DFT results

According to r²SCAN, CuGaSiSe4 (I-4) has a linear pressure coefficient of Eg of 86.4 meV/GPa, a calculated volume deformation potential of the band gap aV of -3.88 eV, a calculated direct-gap volume deformation potential aV of -3.88 eV and an inverse volume compressibility of 44.9 GPa. According to r²SCAN, Bi7Ag3S12 (C2/m) has a linear pressure coefficient of Eg of -29.0 meV/GPa, a calculated volume deformation potential of the band gap aV of 1.16 eV, a calculated direct-gap volume deformation potential aV of 1.16 eV and an inverse volume compressibility of 40.1 GPa. At the r²SCAN level, Ca2P2Se6 (P21/c) shows a linear pressure coefficient of Eg of -11.1 meV/GPa, a calculated volume deformation potential of the band gap aV of 0.37 eV, a calculated direct-gap volume deformation potential aV of 0.04 eV and an inverse volume compressibility of 33.8 GPa. At the r²SCAN level, Eu2H3Br (P-3m1) shows a linear pressure coefficient of Eg of -11.2 meV/GPa, a calculated volume deformation potential of the band gap aV of 0.47 eV, a calculated direct-gap volume deformation potential aV of 2.67 eV, a normalized volume derivative of the magnetic moment, (V/M)(dM/dV) of 0.00 and an inverse volume compressibility of 41.5 GPa. According to r²SCAN, NaBiF6 (sodium hexafluorobismuthate) (R-3) has a linear pressure coefficient of Eg of -53.0 meV/GPa, a calculated volume deformation potential of the band gap aV of 0.53 eV, a calculated direct-gap volume deformation potential aV of 0.44 eV and an inverse volume compressibility of 9.9 GPa. At the r²SCAN level, InCu2BSe4 (I-4) shows a linear pressure coefficient of Eg of 55.6 meV/GPa, a calculated volume deformation potential of the band gap aV of -4.17 eV, a calculated direct-gap volume deformation potential aV of -4.17 eV and an inverse volume compressibility of 75.1 GPa. According to r²SCAN, RbClO2 (Cmcm) has a linear pressure coefficient of Eg of -70.2 meV/GPa, a calculated volume deformation potential of the band gap aV of 1.35 eV, a calculated direct-gap volume deformation potential aV of -0.02 eV and an inverse volume compressibility of 19.2 GPa. According to r2SCAN+U+rVV10, Rb2CoBr4 (Pnma) has a linear pressure coefficient of Eg of -89.9 meV/GPa, a calculated volume deformation potential of the band gap aV of 1.28 eV, a calculated direct-gap volume deformation potential aV of 1.25 eV, a normalized volume derivative of the magnetic moment, (V/M)(dM/dV) of 0.01 and an inverse volume compressibility of 14.2 GPa. At the r2SCAN+rVV10 level, ScPSe2S2 (P-1) shows a linear pressure coefficient of Eg of -89.9 meV/GPa, a calculated volume deformation potential of the band gap aV of 1.80 eV, a calculated direct-gap volume deformation potential aV of 2.06 eV and an inverse volume compressibility of 20.0 GPa. According to r²SCAN, CrMg3N3 (Cmcm) has a linear pressure coefficient of Eg of -6.4 meV/GPa, a calculated volume deformation potential of the band gap aV of 0.79 eV, a calculated direct-gap volume deformation potential aV of 0.67 eV, a normalized volume derivative of the magnetic moment, (V/M)(dM/dV) of 0.49 and an inverse volume compressibility of 122 GPa. According to r²SCAN, CaGa2O4 (Ama2) has a linear pressure coefficient of Eg of 11.4 meV/GPa, a calculated volume deformation potential of the band gap aV of -0.94 eV, a calculated direct-gap volume deformation potential aV of -0.94 eV and an inverse volume compressibility of 82.4 GPa. At the r2SCAN+rVV10 level, C4H14CdCl4N2 (P2_1/c) shows a linear pressure coefficient of Eg of 39.1 meV/GPa, a calculated volume deformation potential of the band gap aV of -0.95 eV, a calculated direct-gap volume deformation potential aV of -1.25 eV and an inverse volume compressibility of 24.4 GPa. According to r²SCAN, BaCaSi (Pnma) has a linear pressure coefficient of Eg of -47.7 meV/GPa, a calculated volume deformation potential of the band gap aV of 1.58 eV, a calculated direct-gap volume deformation potential aV of 1.58 eV and an inverse volume compressibility of 33.2 GPa. According to r²SCAN, AlLi5S4 (P2_1/m) has a linear pressure coefficient of Eg of -35.1 meV/GPa, a calculated volume deformation potential of the band gap aV of 1.28 eV, a calculated direct-gap volume deformation potential aV of -0.52 eV and an inverse volume compressibility of 36.3 GPa. According to r2SCAN+U, Mn2Mg11O13 (Immm) has a linear pressure coefficient of Eg of 27.0 meV/GPa, a calculated volume deformation potential of the band gap aV of -4.45 eV, a calculated direct-gap volume deformation potential aV of -4.95 eV, a normalized volume derivative of the magnetic moment, (V/M)(dM/dV) of 0.11 and an inverse volume compressibility of 165 GPa. According to r²SCAN, BaCa2ZnO4 (Cmcm) has a linear pressure coefficient of Eg of 7.5 meV/GPa, a calculated volume deformation potential of the band gap aV of -0.78 eV and an inverse volume compressibility of 104 GPa. At the r²SCAN level, Zr2ON2 (P1) shows a linear pressure coefficient of Eg of -3.8 meV/GPa, a calculated volume deformation potential of the band gap aV of 0.81 eV, a calculated direct-gap volume deformation potential aV of 0.32 eV and an inverse volume compressibility of 212 GPa. In experiments on InTe (I4/mcm), the bulk modulus is 28.7 GPa (high-pressure diffraction). At the r2SCAN+rVV10 level, InTe (indium monotelluride) (C2/m) shows a linear pressure coefficient of Eg of 7.5 meV/GPa, a calculated volume deformation potential of the band gap aV of -0.11 eV, a calculated direct-gap volume deformation potential aV of 2.65 eV and an inverse volume compressibility of 15.1 GPa. According to r²SCAN, PbGe4O9 (lead tetragermanate) (C2) has a linear pressure coefficient of Eg of 27.6 meV/GPa, a calculated volume deformation potential of the band gap aV of -3.23 eV and an inverse volume compressibility of 117 GPa. According to r²SCAN, double perovskite NbLuSr2O6 has a linear pressure coefficient of Eg of -2.8 meV/GPa, a calculated volume deformation potential of the band gap aV of 0.43 eV, a calculated direct-gap volume deformation potential aV of 0.43 eV and an inverse volume compressibility of 154 GPa. When BiTeCl (P63mc) is measured, the bulk modulus is 29 GPa (hexagonal layered low-pressure phase, high-pressure powder XRD). At the r2SCAN+rVV10 level, BiTeCl (bismuth tellurochloride) (P6_3mc) shows a linear pressure coefficient of Eg of -90.2 meV/GPa, a calculated volume deformation potential of the band gap aV of 1.96 eV, a calculated direct-gap volume deformation potential aV of 2.47 eV and an inverse volume compressibility of 21.7 GPa. According to r2SCAN+rVV10, CaSr5Sb4 (C2/m) has a linear pressure coefficient of Eg of -181 meV/GPa, a calculated volume deformation potential of the band gap aV of 4.66 eV, a calculated direct-gap volume deformation potential aV of 0.49 eV and an inverse volume compressibility of 25.8 GPa. At the r²SCAN level, Ca2PdP2O8 (C2/m) shows a linear pressure coefficient of Eg of 13.5 meV/GPa, a calculated volume deformation potential of the band gap aV of -1.06 eV, a calculated direct-gap volume deformation potential aV of -1.02 eV and an inverse volume compressibility of 78.7 GPa. According to r²SCAN, MgCuF4 (I4/mcm) has a linear pressure coefficient of Eg of 0.4 meV/GPa, a calculated volume deformation potential of the band gap aV of -0.05 eV, a calculated direct-gap volume deformation potential aV of -0.03 eV, a normalized volume derivative of the magnetic moment, (V/M)(dM/dV) of 0.05 and an inverse volume compressibility of 111 GPa.